Zr2HgAl (space group P4/mmm) | LDA | lowest optical phonon frequency at Γ (imaginary shown as negative) 98.86 cm^-1
TiGa7 (space group Fm-3m) | MS-B86bl | mean density of states in a window of roughly ±0.2 eV centred on E_F 0.513 states/eV per atom
wurtz-kesterite Ag2ZnSiS4, pressure: 3 GPa | HLE17 | computed E_g 3.0 eV; vs measured: Ag2ZnSiS4 (Pc) at ambient pressure: optical gap = 3.28 eV
L12 PtNi3, shear strain of +1.2% between the [110] and [001] directions | r²SCAN | highest spin moment of any atom 0.852 Bohr magnetons
Li3NbS2Se2 (space group Cmm2), (100) in-plane biaxial strain of +1.6% | SOGGA | CBM effective mass 1.72 m₀
Ba2HfO4 (space group I4/mmm), +1% biaxial strain in the (110) plane, other dimensions held | PBEsol | lowest optical phonon frequency at Γ (imaginary shown as negative) 74.54 cm^-1 | mean clamped-ion dielectric constant 4.425 | mean long-wavelength refractive index 2.104
Pd2AuTe6 (space group P-31m), (0001) in-plane biaxial strain of +2.4% | vdW-DF | mean density of states in a window of roughly ±0.2 eV centred on E_F 0.543 states/eV per atom
InAl3N3P (space group Cm) | PBEsol | bulk modulus B 87 GPa
C14H12Cl6Si2 (space group P-1), at 1.5 GPa | LDA (remark: doubtful) | direction-averaged hole mass m_h (harmonic mean) 2.668 m₀
CdCoF5 (space group Immm), +1.2% shear strain between [010] and [001] | PBEsol | computed E_g 0.0 eV
Mg2FeH6 (space group Fm-3m), shear strain of +2.25% between the [110] and [001] directions | PBEsol | lowest optical phonon frequency at Γ (imaginary shown as negative) 210.4 cm^-1
Sn3Se4 (space group C2/m), (001) in-plane biaxial strain of -2% | r²SCAN | unit-cell parameter a 15.18 Å | lattice parameter b 3.948 Å | lattice parameter c 7.153 Å | ρ_calc 5.790 g/cm³ | average nearest-neighbor distance ⟨d_NN⟩ 2.797 Å | minimum first-shell coordination distance d_min of Se 2.768 Å
Cd8SeS3Te4 (space group C2), on the lattice of Hg8SeS3Te4 | HSE06 | computed E_g 1.5 eV
Ba2PtNi3 (space group R-3m) | PBEsol (remark: without LO-TO splitting) | highest optical phonon frequency at Γ 182 cm^-1
BaCu2S2 (space group I4/mmm), [110] axis strained by +1.5%, remaining dimensions unchanged | r²SCAN | ΔE vs. the undeformed cell 1.172 meV atom⁻¹ | applied uniaxial stress (σ > 0 for tension) 1.490 GPa
C26H18N4Ni (space group Cmc21), pressure: 1.5 GPa | TM | computed E_g 1.3 eV
In6As5Sb (space group P3m1) | PBEsol | Voigt–Reuss–Hill shear modulus 24.35 GPa | aggregate Young's modulus Y (VRH) 63.33 GPa | elastic constant C11 89.57 GPa | elastic constant C12 37.59 GPa | elastic constant C13 30.70 GPa | elastic constant C33 98.18 GPa
wurtzite ZnTe (space group P63mc), initial structure: wurtzite | PBEsol | V/N 28 Å³/atom; vs measured: volume = 27.59 Å³/atom (diffraction)
high-temperature La2WO6, (001) in-plane biaxial strain of -1.5% | PBEsol (remark: without LO-TO splitting) | highest optical phonon frequency at Γ 883 cm^-1
TaSiGe (space group P3112), -1.6% uniaxial strain along [0001] | r²SCAN | mean density of states in a window of roughly ±0.2 eV centred on E_F 0.314 states/eV per atom | ΔE vs. the undeformed cell 5.449 meV atom⁻¹ | applied uniaxial stress (σ > 0 for tension) -7.382 GPa
Mn4P3 (space group C2/m) | PBEsol | mean radius of the first coordination shell around the phosphorus site 2.307 Å
delafossite CuAlO2 (space group R-3m), [1-100] axis strained by +3%, remaining dimensions unchanged | PBEsol | ΔE vs. the undeformed cell 7.090 meV atom⁻¹ | applied uniaxial stress (σ > 0 for tension) 8.234 GPa
BaMg6Ag4 (space group P-6m2), +4.5% shear strain between [11-20] and [0001] | PBEsol | mean density of states in a window of roughly ±0.4 eV centred on E_F 0.537 states/eV per atom | ΔE vs. the undeformed cell 2.103 meV atom⁻¹ | stress in shear 0.751 GPa
Sc2FeAl4Si2 (space group I4/mmm) | HSEsol | bulk modulus B 112 GPa